Calculations on Ru5GeSi2 (space group P2/m) (under biaxial strain of -3% in the (100) plane) with PBE yield a lattice constant a of 5.577 angstrom, a length of lattice vector b of 3.949 angstrom, a cell parameter along the c axis of 9.629 angstrom, a density of 9.929 g/cc, a mean nearest-neighbor separation of 2.399 angstrom and a shortest Ru–neighbor distance in the first coordination shell of 2.320 angstrom.
Calculations on YScN2 (space group P3m1) with PBEsol yield a lattice constant a of 3.301 angstrom, a cell parameter along the c axis of 16.16 angstrom, a density of 5.289 g/cc and a mean nearest-neighbor separation of 2.319 angstrom.
With revPBE, we obtain for ordered FeSe0.5Te0.5 (space group P4/nmm) a net magnetic moment μ of 1.01 Bohr magnetons per atom.
Calculations on ordered AlP0.875As0.125 (space group Pmm2) (-1% [010] uniaxial strain) with PBE yield a directional harmonic mean hole mass ⟨1/m_h*⟩⁻¹ of 0.336 mₑ, a strain energy per atom of 0.852 meV/atom and a uniaxial stress (tension positive) of -1.247 GPa.
With PBEsol, we obtain for CaAgGaSb2 (space group P3m1) (-1% biaxial strain in the (10-10) plane) an average volume per atom of 26.0 A^3/atom.
Calculations on ordered Hf0.25Ti0.75O2 (space group Cmmm) (under biaxial strain of +3% in the (100) plane) with optB88-vdW (remark: doubtful) yield an electron band mass of 1.13 mₑ.
With PBE, we obtain for an isolated sheet of Bi2Sb4Se6Te3 a lattice constant a of 4.190 angstrom, a length of lattice vector b of 21.79 angstrom, a mean nearest-neighbor separation of 2.893 angstrom and a thickness between the outermost atoms of 7.313 angstrom.
With HSE06@PBE, we obtain for ordered Zr0.5Hf0.5O2 (space group P-4m2) a calculated minimum direct energy gap of 6.333 eV.
With PBE, we obtain for NiCuAl2 (space group P4/mmm) (remark: without LO-TO splitting) a highest Γ-point phonon frequency of 343 1/cm.
With PET-OMat-S (machine-learned potential), we obtain for VAuZn2 (space group P4/mmm) a G_VRH of 40.02 GPa, a Young's modulus (Voigt–Reuss–Hill average) of 108.5 GPa, an elastic constant C11 of 215.8 GPa, an elastic constant C12 of 61.83 GPa, an elastic constant C13 of 105.5 GPa and an elastic constant C33 of 148.1 GPa.
Calculations on CaMgCuO3 (space group Imm2) (at 12 GPa) with PBEsol yield a lattice constant a of 2.939 angstrom, a length of lattice vector b of 3.669 angstrom, a cell parameter along the c axis of 11.39 angstrom, a density of 4.756 g/cc, a mean nearest-neighbor separation of 1.939 angstrom and a shortest Cu–neighbor distance in the first coordination shell of 1.840 angstrom.
Calculations on GeSc4Te7 (space group P-3m1) (under biaxial strain of +1.6% in the (0001) plane) with PBE yield a directional harmonic mean hole mass ⟨1/m_h*⟩⁻¹ of 0.498 mₑ.
With PET-OMAD-S (machine-learned potential), we obtain for Hf3W3Zn4 (space group Amm2) (remark: without LO-TO splitting) a highest Γ-point phonon frequency of 316 1/cm.
With PBEsol, we obtain for B2NSb (space group R3m) an average volume per atom of 11.9 A^3/atom.
With r2SCAN, we obtain for strontium tellurite (SrTeO3) (space group P21/m) (remark: doubtful: it includes the strain energy of another functional's geometry) a ΔH_f of -2.13 eV atom⁻¹.
With SevenNet-l3i5 (machine-learned potential), we obtain for CuAu-I ordered In0.5Ga0.5As (remark: without LO-TO splitting) a highest Γ-point phonon frequency of 218 1/cm.
Calculations on TiMo2SnS8 (space group C2/m) (+1.6% biaxial strain in the (001) plane) with GFN1-xTB (tight binding) yield an average volume per atom of 19.9 A^3/atom.
With PBE0@PBE, we obtain for InGaP2 (space group Cm) (+1.5% uniaxial strain along [100], other dimensions held) a calculated E_gap of 2.01 eV. Experimentally, unstrained InGaP2 (alloy, F-43m) has a band gap of 1.9 eV (295 K).
With PBE, we obtain for fluorite-type lutetium dihydride (space group Fm-3m) (remark: without LO-TO splitting) a highest Γ-point phonon frequency of 1181 1/cm. In experiments on LuH2 (Fm-3m), the highest zone-centre phonon is 1200 cm⁻¹ (powder, Raman spectroscopy).
Calculations on AlB2-type hafnium diboride (under biaxial strain of +2.4% in the (0001) plane) with PW91 (remark: without LO-TO splitting) yield a highest Γ-point phonon frequency of 703 1/cm.
With r2SCAN+rVV10, we obtain for 3R-moly disulfide (space group R3m) (under biaxial strain of +1.5% in the (0001) plane) an average volume per atom of 18.4 A^3/atom. Experimentally, unstrained MoS2 (R3m) has a volume of 17.61 Å³/atom (diffraction).
Calculations on KNaNiF4 (space group Fmm2) (under biaxial strain of +1% in the (110) plane) with PBE yield a maximum local spin moment of 1.586 μB, a strain energy per atom of 0.412 meV/atom and an average in-plane stress (tensile positive) of 0.755 GPa.
With r2SCAN+rVV10, we obtain for ordered Mo0.75W0.25Te2 (space group Imm2) (remark: doubtful) a directional harmonic mean hole mass ⟨1/m_h*⟩⁻¹ of 1.359 mₑ.
Calculations on L12 MnPt3 with rev-vdW-DF2 yield a bulk elastic modulus of 233 GPa.
Calculations on ordered ZnS0.8Se0.2 (space group R3m) with r2SCAN+D4 yield an average volume per atom of 20.0 A^3/atom.
With PET-OMat-S (machine-learned potential), we obtain for Co2Pd2SiGe (space group P-6m2) (remark: not the ground state; without LO-TO splitting) a highest Γ-point phonon frequency of 313 1/cm.
Calculations on Ti2S3O (space group Amm2) with PBEsol yield a lattice constant a of 3.254 angstrom, a length of lattice vector b of 8.245 angstrom, a cell parameter along the c axis of 7.237 angstrom, a density of 3.557 g/cc, a mean nearest-neighbor separation of 2.166 angstrom and a shortest O–neighbor distance in the first coordination shell of 1.926 angstrom.
Calculations on TiHfCN (space group R3m) with rSCAN (remark: doubtful: it includes the strain energy of another functional's geometry) yield a ΔH_f of -1.57 eV atom⁻¹.
With LDA, we obtain for fluorite-type cobalt disilicide a density of states within about 0.2 eV of the Fermi energy of 0.342 states/eV per atom and an average v_F of 7.532 10⁵ m/s.
Calculations on rocksalt scandium(III) nitride (space group Fm-3m) with SCAN yield an average volume per atom of 11.3 A^3/atom. Measurements on it find a volume of 11.39 Å³/atom (diffraction).
Calculations on 4H-metallic silver (space group P63/mmc) (under +1.5% shear between [0001] and [11-20]) with r2SCAN yield a mean nearest-neighbor separation of 2.887 angstrom, a shortest Ag–neighbor distance in the first coordination shell of 2.887 angstrom and a longest center-to-vertex distance in the Ag coordination polyhedron of 2.923 angstrom.
Calculations on Ni3Ag3Sn2 (space group Amm2) (under biaxial strain of -1% in the (001) plane) with PBEsol yield a density of states within about 0.2 eV of the Fermi energy of 0.570 states/eV per atom, a strain energy per atom of 1.273 meV/atom and an average in-plane stress (tensile positive) of -1.239 GPa.